First-principles data

| Compound | Space group | System | Method | Theoretical smallest direct gap [eV] | lab value |
|---|---|---|---|---|---|
| beta-quartz SiO₂ | - | +1.6% equibiaxial strain in (112̄0), other strain components zero | HSE06@PBE | 7.392 | unstrained SiO2 (P42/mnm): optical gap = 8.75 eV (single crystal, 290 K, optical absorption threshold) |
| FeSi-type RuSi | - | under uniaxial strain of +3% in the [111] direction | DFT (PBE) | 0.272 | unstrained RuSi (P213): band gap = 0.26 eV (electrical transport) |
| ordered Al₀.₅Ga₀.₅PO₄ | C2, #5 | - | PBEsol0 | 7.604 | - |
| alpha-Si₃N₄ | P31c, #159 | under 3 GPa pressure | HSEsol | 6.046 | Si3N4 (P31c) at ambient pressure: optical gap = 5.6 eV (powder, diffuse reflectance edge) |